First-principles data

2H-CuAlO2 (P63/mmc) was studied in PBE, where its electron effective mass equals 0.66 m_0.
Within PBE, monoclinic Y2GeSiO7 (Cm) (in the unit cell of La2GeSiO7) is found to have an average nearest-neighbour interatomic distance of 1.842 Å and a ⟨d_NN⟩ (Y site, 6-fold coordination) of 2.401 Å.
Within rev-vdW-DF2, orthorhombic magnesium tin oxide MgSn3O4 (Amm2) is found to have an electron effective mass of 0.33 m_0.
Ge2SiN4 (Cc) (+2.25% shear strain between [010] and [001]) was studied in PBEsol (remark: doubtful), where its hole conductivity effective mass (directional harmonic mean) equals 1.363 m_0.
Within PBE, orthorhombic indium sodium oxide InNa3O2 (Pmmm) is found to have a V/N of 18.1 Å^3/atom.
tetragonal Li2BC2 (I4/mmm) was studied in r²SCAN (remark: doubtful: it includes the strain energy of another functional's geometry), where its formation energy equals 0.70 eV atom⁻¹.
cubic palladium silicide PdSi (P213) (in the unit cell of CoSi) was studied in PBEsol, where its N(E) within ~0.2 eV of E_F equals 0.307 states/eV per atom.
In2GaNAs2 (P3m1) was studied in PBEsol, where its formation energy equals 0.08 eV atom⁻¹.
In the lab, unstrained Cs2AgBiBr6 (cubic double perovskite, Fm-3m) shows a = 11.27 Å (single crystal, single-crystal X-ray diffraction). Within PBEsol, Cs2AgBiBr6 (Fm-3m) (-0.75% uniaxial strain along [111]) is found to have a lattice parameter a of 11.18 Å, a crystallographic density D_x of 5.047 g cm⁻³, an average nearest-neighbour interatomic distance of 2.997 Å, a shortest Bi–neighbor distance in the first coordination shell of 2.840 Å, a longest Bi–neighbour distance in the first coordination sphere of 2.840 Å and an average transverse strain of 0.279 %.
cubic Ti4CN3 (Pm-3m) (+1% [110] uniaxial strain) was studied in rVV10, where its N(E) within ~0.2 eV of E_F equals 0.375 states/eV per atom.
tetragonal PbSnSSe (P4/mmm) was studied in PET-MAD-S 1.6 (machine-learned potential), where its formation energy equals -0.53 eV atom⁻¹.
hexagonal Sc5Pb3 intermetallic (P63/mcm) was studied in optB88-vdW, where its N(E) within ~0.4 eV of E_F equals 0.783 states/eV per atom.
Measurements on TiS2 (P-3m1) find a volume of 19.14 Å³/atom (diffraction). trigonal titanium sulfide TiS2 (P-3m1) was studied in r2SCAN+rVV10, where its V/N equals 19.3 Å^3/atom.
Within MACE-MPA-0 (machine-learned potential), tetragonal indium gold nitride InAu2N (P4/mmm) is found to have a V/N of 22.8 Å^3/atom.
Within LDA, hexagonal gold gallium sulfide AuGaS2 (P-6m2) is found to have a N(E) within ~0.2 eV of E_F of 0.303 states/eV per atom.
Sn4SSe3 (P4/mmm) (on the lattice of Pb4SSe3) was studied in PET-OMAD-S (machine-learned potential), where its lowest Γ-point phonon frequency excluding acoustic modes (imaginary reported as negative) equals -91.72 cm-1.
CuPt-ordered InGaAs2 (R3m) (+0.5% biaxial strain in the (0001) plane) was studied in PBE (remark: without LO-TO splitting), where its highest Γ-point phonon frequency equals 234 cm-1.
Within r²SCAN, CsNaSe (F-43m) is found to have a crystallographic density D_x of 3.195 g cm⁻³, an average nearest-neighbour interatomic distance of 3.410 Å, a lattice parameter a of 7.874 Å and a ⟨d_NN⟩ (Cs site, 4-fold coordination) of 3.410 Å.
Within PET-OMAD-S (machine-learned potential), tetragonal ordered Ga0.5Al0.5P (P-4m2) (-1.2% (110) biaxial strain) is found to have an E_strained − E_unstrained of 2.186 meV atom⁻¹ and a direction-averaged in-plane stress σ_ip (positive for tension) of -1.467 GPa.
Within LDA, beta-CoAl (remark: without LO-TO splitting) is found to have a highest Γ-point phonon frequency of 346 cm-1.
Within WC, orthorhombic YAlPb intermetallic (Cmcm) (remark: doubtful: it includes the strain energy of another functional's geometry) is found to have a formation energy of -0.39 eV atom⁻¹.
Within PBE, monoclinic ordered Mg0.5Zn0.5O (Cm) is found to have a lattice parameter a of 11.92 Å, a lattice parameter b of 3.302 Å, a lattice parameter c of 7.717 Å, a crystallographic density D_x of 4.115 g cm⁻³, an average nearest-neighbour interatomic distance of 1.991 Å and a lattice angle β of the conventional cell of 104.0 °.
Within PBEsol, rock-salt MgSe (Fm-3m) is found to have a V/N of 20.2 Å^3/atom.
Within PBE, rhombohedral ReSSe (R3m) (remark: doubtful: it includes the strain energy of another functional's geometry) is found to have a formation energy of -0.18 eV atom⁻¹.